DFT-HSE06 run on ordered CaTi₀.₅Zr₀.₅O₃ (space group P4/mmm) finished: calculated smallest direct gap = 4.047 eV
PBE0 run on AgCuCl2 (space group P3m1), -1.2% biaxial strain in the (0001) plane finished: calculated smallest direct gap = 2.731 eV
PBE+D3(BJ) run on AsIn (space group P6₃mc), lattice fixed to that of InP finished: calculated smallest direct gap = 0.176 eV [expt.: AsIn (wurtzite, P63mc): band gap 0.48 eV (nanostructure, 10 K, polarized photocurrent spectroscopy)]
DFT (LDA) run on ordered BiIn₀.₅Ga₀.₅O₃ (space group P6̄m2) finished: calculated smallest direct gap = 1.722 eV